Simulation summary

Ca3Y intermetallic (Cmmm), external pressure of 6 GPa | GAM | calculated band gap 0.00 eV
HfSeBr2 (R3m) | vdW-DF2 (remark: doubtful: the cell is unstable against strain in DFT) | elastic constant C11 27.10 GPa | elastic constant C12 46.29 GPa | elastic constant C13 8.96 GPa | elastic constant C33 17.05 GPa | elastic constant C44 8.02 GPa
YBO2Se (Cmc21) | HSE06 hybrid DFT (remark: doubtful) | hole mass (harmonic mean over directions) 0.698 m_e
O1-NiO2 (P-3m1), -1.5% uniaxial deformation along [0001] | DD-r2SCANH | calculated band gap 2.33 eV
Cu2Sb-type MnAlGe (P4/nmm), -0.5% uniaxial deformation along [100] | optB88-vdW | net magnetic moment 0.58 μB/atom; vs measured: unstrained MnAlGe (Cu2Sb type, P4/nmm): saturation moment per atom 0.567 μB
IrSb (Fm-3m) | TM | formation energy 0.18 eV/atom
LiNbO3-type MgTiO3 (R3c) | rigid-ion Morse (force field) | volume 10.3 Å³/atom; vs measured: MgTiO3 (R-3): volume 10.25 Å³/atom (diffraction)
anhydrous phase B (Mg14Si5O24) | PET-MAD-S 1.6+D3(BJ) (machine-learned potential) | volume 9.6 Å³/atom; vs measured: volume 9.72 Å³/atom (diffraction)